Calculated properties

According to r2SCAN+U, rhombohedral Ca3NiMnO6 in R-3c has a site moments (Ni) of -1.66 μB, a site moments (Mn) of 2.58 μB and a site moments (O) of -0.04 μB. When Ca3NiMnO6 (R-3c) is measured, the ordered moment is 1.4 μB (for Ni, neutron powder diffraction) and the ordered moment is 2.2 μB (for Mn, neutron powder diffraction). At the r2SCAN+rVV10 level, La2Cr2Si2C in I4/mmm shows a site moments (La) of -0.14 μB, a site moments (Cr) of 1.55 μB, a site moments (Si) of -0.09 μB and a site moments (C) of -0.24 μB. At the r²SCAN level, cubic BaVO3 in Pm-3m shows a site moments (V) of 0.87 μB and a site moments (O) of -0.04 μB. At the r²SCAN level, La3FeO7 in Cmcm shows a site moments (Fe) of 2.38 μB. According to r²SCAN, tetragonal Sr3FeRhO7 in I4mm has a site moments (Fe) of 3.09 μB and a site moments (Rh) of 0.59 μB. According to r²SCAN, FeB-type EuCu has a site moments (Eu) of 6.86 μB. At the r2SCAN+rVV10 level, Sr2CoRuSi2 in P-4m2 shows a site moments (Sr) of 0.05 μB. At the r²SCAN level, rhombohedral Ca3CoRhO6 in R-3c shows a site moments (Co) of 2.72 μB, a site moments (Rh) of 0.36 μB and a site moments (O) of 0.12 μB. In the lab, it shows an ordered moment of 3.7 μB (for Co, along c, ordered trigonal prismatic Co site, neutron diffraction). At the r2SCAN+rVV10 level, monoclinic Sr6NiRh in C2/m shows a site moments (Ni) of -0.09 μB and a site moments (Rh) of 0.06 μB. At the r²SCAN level, hexagonal NbCrSi in P-62m shows a site moments (Nb) of -0.31 μB and a site moments (Cr) of 2.36 μB. According to r²SCAN, tetragonal HfTaMn2 in P4/mmm has a site moments (Hf) of -0.13 μB, a site moments (Ta) of -0.19 μB and a site moments (Mn) of 0.55 μB. At the r²SCAN level, perovskite YTiO3 in Pnma shows a site moments (Ti) of 0.65 μB. As measured, it has an ordered moment of 0.753 μB (for Ti, 2 K, neutron powder diffraction). At the r2SCAN+rVV10 level, rhombohedral CuPS3 in R-3 shows a site moments (Cu) of 0.39 μB and a site moments (S) of 0.11 μB. According to r²SCAN, bcc Fe has a site moments (Fe) of 2.81 μB. When it is measured, the ordered moment is 2.18 μB (for Fe, net of 3d and 4s parts, neutron diffraction). At the r2SCAN+U+rVV10 level, PuVBr6 in C2/m shows a site moments (Pu) of 4.37 μB and a site moments (V) of 2.31 μB. According to r2SCAN+rVV10, CrV2Te6 in C2/m has a site moments (Cr) of 2.97 μB and a site moments (V) of 1.60 μB. According to r²SCAN, L10 CoPt in P4/mmm has a site moments (Co) of 2.20 μB and a site moments (Pt) of 0.39 μB. Experiment gives CoPt (P4/mmm) an ordered moment of 1.7 μB (for Co, on a powder) and an ordered moment of 0.3 μB (for Pt). At the r2SCAN+rVV10 level, Sr6NiIr in C2/m shows a site moments (Ni) of 0.11 μB. According to r2SCAN+rVV10, rhombohedral Pu2TeI2 in R-3m has a site moments (Pu) of 5.41 μB, a site moments (Te) of -0.07 μB and a site moments (I) of -0.04 μB. At the r2SCAN+U level, FeTi2(PO4)3 in R-3c shows a site moments (Fe) of 3.58 μB and a site moments (Ti) of 0.38 μB. According to r²SCAN, tetragonal Fe7Zn in I4/mmm has a site moments (Zn) of -0.09 μB. At the r2SCAN+U+rVV10 level, monoclinic CrIrCl6 in C2 shows a site moments (Cr) of 2.75 μB. According to r2SCAN+rVV10, monoclinic Pu3IBr7 in Cm has a site moments (I) of -0.05 μB. At the r2SCAN+U+rVV10 level, monoclinic MnIrCl6 in C2 shows a site moments (Mn) of 4.33 μB and a site moments (Ir) of -0.37 μB. According to r²SCAN, monoclinic V2P5O16 in P2/c has a site moments (V) of 1.18 μB. At the r2SCAN+rVV10 level, orthorhombic Cs2MnVS4 in Fddd shows a site moments (Mn) of 3.88 μB and a site moments (V) of -0.48 μB. At the r2SCAN+U level, BaLaMn2O6 in P4/mmm shows a site moments (Mn) of 3.14 μB. According to r2SCAN+rVV10, rhombohedral BaSrZnAl in R3m has a site moments (Ba) of 0.09 μB, a site moments (Sr) of 0.04 μB and a site moments (Al) of 0.04 μB. According to r2SCAN+rVV10, tetragonal EuYbH2I2 in P4mm has a site moments (Eu) of 6.68 μB. At the r²SCAN level, half-Heusler MnNiSb in F-43m shows a site moments (Mn) of 3.88 μB, a site moments (Ni) of 0.18 μB and a site moments (Sb) of -0.06 μB. Experimentally, MnNiSb (F-43m) has an ordered moment of 3.85 μB (half-Heusler, for Mn, spin moment only, XMCD sum rules) and an ordered moment of 0.19 μB (for Ni, 15 K, polarized neutron scattering). At the r2SCAN+rVV10 level, triclinic PuPS4 in P-1 shows a site moments (Pu) of 4.74 μB. According to r2SCAN+U+rVV10, monoclinic Li2CeMnCl8 in P2/m has a site moments (Ce) of 0.09 μB and a site moments (Mn) of 4.39 μB.